Simulation summary

Task: estimate the LAK result for monoclinic HfO2 in No. 14 (biaxially strained by +2% in the (010) plane, cell otherwise fixed).
Answer: calculated band gap 4.82 eV
Measurements on unstrained HfO2 (P21/c) find a band gap of 5.9 eV.

Q: What does RS-DDH give for Al1 In1 N8 Sc6 in No. 160?
A: The calculated band gap is 1.19 eV.

Q: What does r²SCAN+D3(BJ) give for Cd1 N1 Se3 in No. 148?
A: The formation enthalpy is 0.20 eV per atom.

Q: What does DFT-PBEsol give for Ca1 Hg1 O2 in No. 166 (+3% strain applied along the [11-20] axis)?
A: The volume per atom is 17.3 Å³ per atom.

Q: What does DFT (LDA) give for Cu2TlAlOSe3 in P1?
A: The volume per atom is 19.6 Å³ per atom.

Task: estimate the DFT-HSE06 result for Rb4HClBr2 in P2/m (-3% uniaxial strain along [001]).
Answer: calculated Eg^dir 4.719 eV, strain energy per atom 1.646 meV/atom and uniaxial normal stress (compression negative) -0.453 GPa

Q: What does DFT-HSE06 give for ZrTiGe2Te2 in P4mm (remark: without LO-TO splitting)?
A: The highest-frequency Γ mode without LO–TO splitting is 284 cm^-1.

Task: estimate the DFT-PBEsol result for D022 TiAl3 in No. 139.
Answer: Debye temperature derived from elastic moduli 680.0 K
In experiments on it, the Debye temperature is 681 K (single crystal, 295 K, from elastic constants, ultrasonic velocities).